Calculated properties

At the r²SCAN+rVV10 level, tetragonal ThAsSe [P4/nmm] shows a net magnetic moment of 0.00 μB/atom.
At the DFT code (r²SCAN, Freysoldt) level, threefold vacancy beside Zr and Al in polar HfO2 at Δμ(O) = −4.4 eV shows a depth of the first electron of 1.71 eV, a relaxation energy of the first electron of 1.04 eV and a binding energy of 1.22 eV.
According to HSE06, rhombohedral Na2ZrI6 [R-3] has a calculated least direct gap of 2.67 eV.
At the VASP (LDA) level, InSb (Zn knock-on, strain −1.1%) shows a displacement threshold of 3.87 eV, a least electron energy that displaces of 105 keV, a barrier against return of 0.159 eV and a pair's relaxation volume of -19.0 Å³.
According to our DFT code (r²SCAN), 10^18.35 cm⁻³ Ta-doped WS2 from growth at 900 °C and anion share 0.1 has a log10 of the holes per cm³ of 17.82, an acceptor level of 0.110 eV and a supersaturation of -1.15 eV.
At the PBE level, C15 ScIr2 shows a volume of 16.9 Å³/atom. Measurements on it find a volume of 16.53 Å³/atom (diffraction).
At the PBE level, cubic ScPd [Pm-3m] shows a formation energy of -0.90 eV/atom. In the lab, it shows a formation enthalpy of -179 kJ/mol.
According to r²SCAN+rVV10, monoclinic TlInCl6 [C2] has a density of 4.09 g/cm³, an energy above competing phases of 1 meV/atom and a cohesive energy of 2.81 eV/atom.